First-principles data

We ran HSEsol+SOC on an isolated sheet of monoclinic InBi<sub>3</sub>Sb<sub>2</sub>Te<sub>9</sub> (Cm) (2 ML) and found that its calculated smallest direct gap is 0.423 eV.
We ran HSE on the (010) surface of InGa3N2Sb2 (Cm) (7.6 Å film) and found that its calculated smallest direct gap is 1.366 eV.
When the (110) facet of orthorhombic Ba<sub>4</sub>P<sub>2</sub>O (Cmce) (film thickness 6.5 Å) is calculated with HISS+SOC, the calculated smallest direct gap is 1.396 eV.
When the (001) facet of monoclinic BiCa<sub>2</sub>F (P2<sub>1</sub>/c) (film thickness 13.8 Å) is calculated with HISS, the calculated smallest direct gap is 1.744 eV.
When the (100) facet of WLi<sub>2</sub>O<sub>4</sub>-IV (film thickness 9.8 Å) is calculated with TASK, the calculated smallest direct gap is 4.737 eV.
When the (100) facet of orthorhombic Hg<sub>2</sub>CdSe<sub>2</sub>Te (Cmc2<sub>1</sub>) (film thickness 19.8 Å) is calculated with GGA-PBEsol, the calculated smallest direct gap is 0.345 eV.
We ran HSE12 on the (100) facet of tetragonal Sr<sub>2</sub>RaF<sub>6</sub> (I4/mmm) (film thickness 8.4 Å) and found that its calculated smallest direct gap is 7.623 eV.
We ran LDA on the (100) facet of tetragonal TiRb<sub>2</sub>Cl<sub>4</sub>Br<sub>2</sub> (I4/mmm) (film thickness 10.7 Å) and found that its calculated smallest direct gap is 1.782 eV.
When the (110) surface of In2GaAs3 (C2221) (11.3 Å film) is calculated with HSEsol, the calculated smallest direct gap is 1.457 eV.
When a (110) thin film of RhTiAs (thickness ≈ 8 Å, indices referred to the ordered cell) is calculated with HSE03, the calculated smallest direct gap is 0.444 eV.
We ran rev-vdW-DF2 on an isolated sheet of monoclinic BiSb<sub>3</sub>Te<sub>6</sub> (Pm) (2 ML) and found that its calculated smallest direct gap is 0.458 eV. Experiment gives bulk BiSb3Te6 (alloy, R-3m) a band gap of 0.17 eV (FTIR absorption edge).
We ran HSE on monoclinic MoCa<sub>2</sub>O<sub>5</sub> (C2) and found that its calculated smallest direct gap is 4.574 eV.
We ran GGA-PBEsol on the (11-20) facet of trigonal In<sub>4</sub>N<sub>3</sub>As (P3m1) (film thickness 3.7 Å) and found that its calculated smallest direct gap is 1.450 eV.
When the (010) facet of monoclinic InBi<sub>3</sub>S<sub>6</sub> (P2<sub>1</sub>/m) (film thickness 8.0 Å) is calculated with LDA, the calculated smallest direct gap is 1.206 eV.
We ran HSE on the (100) facet of orthorhombic BeCsF<sub>3</sub> (P2<sub>1</sub>2<sub>1</sub>2<sub>1</sub>) (film thickness 4.8 Å) and found that its calculated smallest direct gap is 8.310 eV.
When the (100) facet of mixed-valence perovskite CsAuBr₃ (7.6 Å thin film) is calculated with HSE06@PBE, the calculated smallest direct gap is 2.316 eV. As measured, bulk CsAuBr3 (distorted perovskite, I4/mmm) has an optical gap of 1.6 eV (optical reflectivity).
When the (10-10) facet of trigonal CdPb<sub>2</sub>Se<sub>2</sub>Te (P-3m1) (film thickness 11.1 Å) is calculated with HSE, the calculated smallest direct gap is 1.387 eV.
We ran r2SCAN+D3(BJ) on Mg2Al2Se3Te2 (P-3m1) and found that its calculated smallest direct gap is 2.620 eV.
We ran HSE on the (010) facet of monoclinic GaInP<sub>2</sub> (Cm) (film thickness 10.0 Å) and found that its calculated smallest direct gap is 2.041 eV. Experimentally, bulk GaInP2 (alloy, F-43m) has a band gap of 1.9 eV (295 K).
We ran HSE on the (001) facet of orthorhombic SnGe<sub>2</sub> (Imma) (9.0-Å-thick slab passivated with hydrogen) and found that its calculated smallest direct gap is 0.872 eV.
When an isolated sheet of triclinic VHgO<sub>3</sub> (P-1) (1L) is calculated with HSE06+D3(BJ), the calculated smallest direct gap is 3.414 eV and the reciprocal of the direction-averaged inverse hole effective mass is 1.409 mₑ.
When the (010) facet of monoclinic Zn<sub>5</sub>SeTe<sub>4</sub> (Cm) (film thickness 6.4 Å) is calculated with HSE, the calculated smallest direct gap is 2.743 eV.
When the (010) facet of orthorhombic HgTl<sub>2</sub>Se<sub>2</sub> (Pbam) (film thickness 5.7 Å) is calculated with GGA-PBEsol, the calculated smallest direct gap is 1.357 eV.
When the (110) facet of orthorhombic PdRb<sub>2</sub>F<sub>3</sub>Cl (Amm2) (film thickness 7.1 Å) is calculated with HISS, the calculated smallest direct gap is 5.121 eV.
When the (010) facet of monoclinic VScO<sub>4</sub> (P2/c) (film thickness 5.2 Å) is calculated with MS1, the calculated smallest direct gap is 3.249 eV. As measured, bulk VScO4 (I41/amd) has an optical gap of 3.49 eV (77 K, lowest band of the luminescence excitation spectrum).
We ran GGA-PBEsol on the (001) facet of rock-salt KBr (Fm-3m) (film thickness 13.1 Å) and found that its calculated smallest direct gap is 4.390 eV. Measurements on bulk KBr (Fm-3m) find a band gap of 7.4 eV.
When the (110) facet of triclinic KHSeO<sub>3</sub> (P-1) (film thickness 10.0 Å) is calculated with r2SCAN+D4, the calculated smallest direct gap is 4.716 eV.
We ran HSE on the (010) facet of monoclinic InCuSrSe<sub>3</sub> (P2<sub>1</sub>/m) (film thickness 8.1 Å) and found that its calculated smallest direct gap is 2.256 eV.
We ran HISS on the (101̄0) face of CsMgBr₃ (P6₃/mmc) (13.1 Å thin film) and found that its calculated smallest direct gap is 5.898 eV.
We ran r2SCAN+rVV10 on an isolated sheet of orthorhombic Bi<sub>2</sub>Te<sub>3</sub> (Pnma) (1L) and found that its calculated smallest direct gap is 1.423 eV. As measured, bulk Bi2Te3 (R-3m) has a smallest direct gap of 0.18 eV.
When the (100) facet of tetragonal Zn<sub>3</sub>BeSe<sub>4</sub> (I-42m) (film thickness 13.8 Å) is calculated with HSE, the calculated smallest direct gap is 1.956 eV.
We ran HISS on the (11-20) facet of rhombohedral BiInTe<sub>2</sub> (R3m) (film thickness 13.1 Å) and found that its calculated smallest direct gap is 1.133 eV.